the (40-1) Ga2Ti7O6 surface (space group C2/m) was studied in DFT-r2SCAN, where its surface energy equals 1.30 J/m2. Ta3Zn3C (space group Fd-3m) was studied in DFT-r2SCAN, where its formation energy equals -0.39 eV/atom. Within the Bethe-Salpeter equation (on r²SCAN's bands), BiAl(BO3)2 (space group C2) is found to have a binding energy of the lowest singlet exciton by the Bethe-Salpeter equation of 1.527 eV, a height of the first bright exciton above the lowest singlet of 0.000 meV, a separation of the lowest singlet from the first that isn't dark of 0.000 meV, a total oscillator strength of the first bright exciton of 1.81 per nm³, a best-polarised oscillator strength of the first bright exciton of 5.4 per nm³ and a height of the lowest singlet exciton above the lowest triplet of 719.7 meV. the (001) scheelite-type zirconium orthogermanate surface was studied in G0W0 from r²SCAN, with the vacuum from r²SCAN, where its electron affinity by G0W0 at the most stable face equals 2.82 eV and its ionisation energy by G0W0 at the most stable face equals 9.15 eV. Within r²SCAN, against HSE06's band edges, a Ge-on-P substitution in wurtzite-derived Mg2PN3 is found to have a defect's acceptor level, above the valence-band top of 0.65 eV and a defect's deepest level, from the nearer band edge of 0.65 eV. the (310) Sc2Mn3Ir surface (space group C2/m) was studied in DFT-r2SCAN, where its work function equals 3.89 eV. CaMg5P4 (space group P-3m1) was studied in DFT-HSE06, where its computed band gap equals 1.95 eV. the (1-11) Bi16Sc15ZrS48 surface (space group R3) was studied in DFT-r2SCAN, where its surface energy equals 0.65 J/m2. Within DFT-r2SCAN, Ni3Al13 (space group R3c) is found to have a density of 3.72 g/cm³, an energy above competing phases of 94 meV/atom, a cohesive energy of 4.01 eV/atom and a states at Fermi level of 0.38 per eV per atom. Within the study of adsorption in HSE06 (starting from r²SCAN's structures), the (010) Ti4In2C surface (space group Pnnm) is found to have an adsorption energy of H by HSE06 of -0.83 eV. the (221) HgIn4Te3 surface (space group P-43m) was studied in r²SCAN+rVV10, where its surface energy equals 0.36 J/m2. Within the study of doping limits (r²SCAN, against HSE06's band edges), HgGa4P4Se (space group R3m) is found to have a n-type doping limit below the conduction-band bottom of 0.64 eV, a p-type doping limit above the valence-band top of 0.54 eV and a higher doping limit of 0.64 eV. Within r²SCAN+rVV10, the (011) surface of uzonite (tetraarsenic pentasulfide) is found to have a surface energy of 0.17 J/m2. The (20-23) surface of ZrTi2N (space group P63/mmc) was studied in DFT-r2SCAN, where its surface energy equals 1.97 J/m2. When DyAl2 (Fd-3m) is measured, the density is 5.965 g/cm³ (X-ray density). dysprosium dialuminide (space group Fd-3m) was studied in DFT-r2SCAN, where its density equals 5.99 g/cm³, its energy above competing phases equals -93 meV/atom and its states at Fermi level equals 0.69 per eV per atom. As measured, La3Sn (Pm-3m) has a volume of 33.65 Å³/atom (diffraction). La3Sn (space group Pm-3m) was studied in r²SCAN+rVV10, where its volume equals 31.6 Å³/atom. Within DFT-r2SCAN, milotaite (PdSbSe) is found to have an energy of the cheapest swap of two unlike atoms of 2.27 eV. The (0001) surface of D024 HfPd3 (space group P63/mmc) was studied in RPA, on RPBE's structures, where its adsorption energy of H in the RPA equals -0.65 eV, its adsorption energy of CO in the RPA equals -0.64 eV and its adsorption energy of H less that of CO in the RPA equals -0.02 eV. HgIn2SiAs4 (space group I-42m) was studied in HSE06+D3, where its computed least direct gap equals 0.71 eV, its computed band gap with spin-orbit coupling equals 0.64 eV, its density equals 6.27 g/cm³ and its energy above competing phases equals 15 meV/atom. Mn7F16 (space group P-1) was studied in r²SCAN+U, where its net magnetic moment equals 1.00 μB/atom. Measurements on Ag2Se (P212121) find a band gap of 0.2 eV (polycrystal). Measurements on Ag2Se (β, orthorhombic, P212121) find a band gap of 0.15 eV (bulk). Within DFT-HSE06, silver(I) selenide (space group Pnma) is found to have a computed least direct gap of 0.33 eV and a computed band gap with spin-orbit coupling of 0.18 eV. MgRh6SiAs3 (space group P-6m2) was studied in DFT-r2SCAN, where its volume equals 14.8 Å³/atom. Tb5Pd2Sb (space group I4/mcm) was studied in DFT-r2SCAN, where its density equals 9.14 g/cm³, its energy above competing phases equals 8 meV/atom and its states at Fermi level equals 0.70 per eV per atom. Within DFT-r2SCAN, V5Al2 (space group C2/m) is found to have a bulk modulus of 133 GPa. Within r²SCAN+rVV10, Zn2InSb5 (space group Cm) is found to have a net magnetic moment of 0.00 μB/atom. HoSc(BO3)2 (space group R-3) was studied in DFT-HSE06, where its density equals 5.02 g/cm³ and its energy above competing phases equals 16 meV/atom. Within DFT-r2SCAN, ordered Sr0.75Ca0.25TiO3 (space group C2) is found to have a depth of the self-trapped hole's level of 1.22 eV and a hole self-trapping energy of 0.30 eV. Within RPBE, the (110) Fe5Al8 surface (space group I-43m) is found to have an adsorption energy of N by RPBE of -0.96 eV. Ca35RuN12Te18 (space group P1) was studied in r²SCAN+rVV10 (remark: the magnetic order is undecided), where its net magnetic moment equals 0.03 μB/atom. Nb2Fe3Co (space group P6_3/mmc) was studied in r²SCAN+rVV10 (remark: the magnetic order is undecided), where its largest atomic moment equals 2.57 μB, its magnetisation equals 1.26 T, its size of the spin polarisation at Fermi level equals 13 % and its lead of parallel spins over the best other order equals 2 meV per magnetic atom. Within DFT-r2SCAN, a neutral vacant O site in spinel Cu2GeO4 is found to have a change of the net moment by a vacancy of 0.00 μB. Within DFT-r2SCAN, MgZrAl2 (space group P4/mmm) is found to have a bulk modulus of 93 GPa.